First-principles data

In the lab, As2Se3 (phase not stated) shows a smallest direct gap of 2.2 eV (single crystal, optical absorption and photoconduction). According to rMGGAC, orthorhombic As2Se3 (#62) has a computed direct band gap of 1.389 eV.
At the PBE0 level, monoclinic TaLiI6 (#12) shows a computed direct band gap of 2.193 eV.
At the LC-ωPBE level, Cu3Ga3SiSe8 (P-4) shows a computed direct band gap of 6.894 eV.
At the HSE06 level, orthorhombic Al3InPAs3 (#25) (-1.6% strain applied along the [001] axis) shows a computed direct band gap of 1.970 eV, an E(ε) − E(0) of 1.381 meV atom⁻¹ and a uniaxial normal stress (compression negative) of -1.150 GPa.
According to HSE06, monoclinic Nb2Rb3S11 (#15) (keeping the K3Nb2S11 lattice) has a computed direct band gap of 2.387 eV.
According to PBEsol+D3(BJ), C2H8CdI2N4O2 (P21/c) has a computed direct band gap of 2.884 eV.
At the GLLB-SC level, orthorhombic AlGaSe3 (#36) (+2% strain applied along the [001] axis) shows a computed direct band gap of 1.776 eV.
In experiments on HfO2 (monoclinic, P21/c), the smallest direct gap is 5.61 eV (powder, 300 K, diffuse reflectance). According to evGW@r2SCAN, orthorhombic HfO2 (#60) has a computed direct band gap of 7.367 eV.
At the SCAN+rVV10 level, monoclinic CdLi2GeS3Se (#8) shows a computed direct band gap of 2.301 eV.
According to r2SCAN+D3(BJ), monoclinic GeF4 (#15) has a computed direct band gap of 6.320 eV.
According to LDA, tetragonal WK4O5 (#79) ((110) biaxial strain, ε_∥ = +2%, ε_⊥ = 0) has a computed direct band gap of 2.802 eV.
At the HSEsol level, trigonal ZnLiNaO2 (#156) (uniaxial ε_[0001] = -3.6%, ε_⊥ = 0) shows a computed direct band gap of 3.418 eV and an orientationally averaged effective hole mass (harmonic average) of 1.093 m_e.